With r2SCAN+rVV10, we obtain for LaAuAl3 (space group I4mm, #107) (at 3 GPa) a density of states within about 0.2 eV of the Fermi level of 0.232 states/eV per atom.

Calculations on Au3In2Sn3 (space group Pm, #6) (-3.6% biaxial strain in the (010) plane, other dimensions held) with PBE (remark: doubtful) yield a density of states within about 0.2 eV of the Fermi level of 0.459 states/eV per atom.

With PBE, we obtain for LiNiOS (space group P3m1, #156) a density of states within about 0.2 eV of the Fermi level of 0.530 states/eV per atom and a mean Fermi velocity of 3.063 10⁵ m/s.

With revPBE, we obtain for Rh2AuAg (space group P2/m, #10) (on the lattice of Pt2AuAg) a density of states within about 0.2 eV of the Fermi level of 1.527 states/eV per atom, a mean Fermi velocity of 2.861 10⁵ m/s, a spin polarisation near the Fermi level of -23.11 % and a largest spin moment on one atom of 0.338 μB.

With RPBE, we obtain for Mn3Co3Sn2 (space group P-4m2, #115) (-2.4% biaxial strain in the (001) plane) a density of states within about 0.2 eV of the Fermi level of 1.132 states/eV per atom, a spin polarisation near the Fermi level of -39.80 % and a largest spin moment on one atom of 2.862 μB.

Calculations on TaNiAl2 (space group I4/mmm, #139) (at 4.5 GPa) with LDA yield a density of states within about 0.2 eV of the Fermi level of 0.783 states/eV per atom and a mean Fermi velocity of 2.761 10⁵ m/s.

Calculations on TiMo2Si2C5 (space group R3m, #160) (+3% uniaxial strain along [1-100]) with PBE yield a density of states within about 0.2 eV of the Fermi level of 0.416 states/eV per atom, an energy relative to the unstrained cell of 7.848 meV/atom and a uniaxial stress, positive in tension of 7.184 GPa.

Calculations on WMoN2 (space group Pmm2) with PBE yield a density of states within about 0.2 eV of the Fermi level of 0.534 states/eV per atom, a mean Fermi velocity of 5.339 10⁵ m/s, a shear modulus (Hill average) of 134.0 GPa, a Young's modulus (Hill average) of 357.1 GPa, a Poisson's ratio (Hill average) of 0.332 and a longitudinal speed of sound in a polycrystal of 6.559 km/s.

Calculations on Hf3Zr4Sn (space group Pmm2) (+3% uniaxial strain along [001]) with PBE yield a density of states within about 0.2 eV of the Fermi level of 0.988 states/eV per atom, an energy relative to the unstrained cell of 6.872 meV/atom and a uniaxial stress, positive in tension of 3.113 GPa.

With r2SCAN+rVV10, we obtain for SnReSe2Te2 (space group Pm) (at 4.5 GPa) a density of states within about 0.2 eV of the Fermi level of 0.401 states/eV per atom.

Calculations on Sn2S2SeTe (space group P3m1, #156) (+1.5% biaxial strain in the (0001) plane) with PBE+D3(BJ) yield a density of states within about 0.2 eV of the Fermi level of 0.239 states/eV per atom, an energy relative to the unstrained cell of 3.480 meV/atom and a mean in-plane stress, positive in tension of 1.556 GPa.

With LDA, we obtain for CuSnO2 (space group P4mm) (remark: doubtful) a density of states within about 0.2 eV of the Fermi level of 0.386 states/eV per atom.

With PBE, we obtain for Mg6ZnSn (space group P4/mmm, #123) (on the lattice of Mg6HgSn) a density of states within about 0.2 eV of the Fermi level of 0.432 states/eV per atom.

Calculations on W2Re (space group Fmmm, #69) (+2% biaxial strain in the (001) plane) with TPSS yield a density of states within about 0.2 eV of the Fermi level of 0.771 states/eV per atom and a mean Fermi velocity of 6.540 10⁵ m/s.

Calculations on B2 MgAg (space group Pm-3m) with PBEsol yield a density of states within about 0.2 eV of the Fermi level of 0.280 states/eV per atom, a mean Fermi velocity of 12.72 10⁵ m/s, a shear modulus (Hill average) of 31.96 GPa, a Young's modulus (Hill average) of 83.67 GPa, an elastic constant C11 of 91.08 GPa and an elastic constant C12 of 63.89 GPa. In experiments on it, the C11 is 85.35 GPa (beta', single crystal, 200 K) and the C12 is 56.35 GPa (single crystal, 300 K, ultrasonic pulse-echo).

With r2SCAN, we obtain for half-Heusler MnCoSb (space group F-43m, #216) (remark: doubtful) a density of states within about 0.2 eV of the Fermi level of 0.645 states/eV per atom, a mean Fermi velocity of 3.425 10⁵ m/s, a spin polarisation near the Fermi level of 63.54 % and a largest spin moment on one atom of 3.754 μB.

Calculations on Fe2GaAs (space group P2_1, #4) (+2% biaxial strain in the (001) plane, other dimensions held) with LDA yield a density of states within about 0.2 eV of the Fermi level of 1.175 states/eV per atom, an energy relative to the unstrained cell of 12.08 meV/atom and a mean in-plane stress, positive in tension of 7.867 GPa.

Calculations on a free-standing 2D crystal of AuGaSSe with PBE yield a density of states within about 0.2 eV of the Fermi level of 0.635 states/eV per atom.

Calculations on CaAu5 (space group F-43m, #216) (-3% biaxial strain in the (111) plane) with RPBE yield a density of states within about 0.2 eV of the Fermi level of 0.340 states/eV per atom.

With LDA, we obtain for fcc copper a density of states within about 0.2 eV of the Fermi level of 0.285 states/eV per atom and a mean Fermi velocity of 11.31 10⁵ m/s.

With PBEsol, we obtain for ZrTa2TiSi4 (space group Pmmm, #47) a density of states within about 0.2 eV of the Fermi level of 0.491 states/eV per atom.

With PBE+D3, we obtain for Mg2PbPBr3 (space group P4/mmm, #123) a density of states within about 0.2 eV of the Fermi level of 0.127 states/eV per atom.

Calculations on Hg2BiCl (space group R3m, #160) with LDA (remark: doubtful: it relaxed to a cell whose proportions differ from the given one's by over 8%) yield a density of states within about 0.2 eV of the Fermi level of 0.339 states/eV per atom and a mean Fermi velocity of 4.514 10⁵ m/s.

Calculations on CoPdNi (space group P3m1, #156) (-3% biaxial strain in the (11-20) plane) with r2SCAN yield a density of states within about 0.2 eV of the Fermi level of 1.038 states/eV per atom, a mean Fermi velocity of 3.340 10⁵ m/s, a spin polarisation near the Fermi level of -72.35 % and a largest spin moment on one atom of 2.053 μB.